Simulation summary

r²SCAN gives the Ga4SnSb2Te(001) surface (I-42m, no. 121) an E_surf of 0.67 J m-2. DFT-LDA gives MgCd3 (P63/mmc, no. 194) a cell volume per atom of 19.5 Å³ per atom. As measured, MgCd3 (P63/mmc) has a volume of 21.22 Å³/atom (diffraction). PBE0 predicts that alpha-Rh2O3 has a computed bandgap energy of 3.33 eV. In experiments on it, the band gap is 1.4 eV (I). r2SCAN+rVV10 gives the HfMoGe(001) surface (Pnma, no. 62) an E_surf of 2.58 J m-2.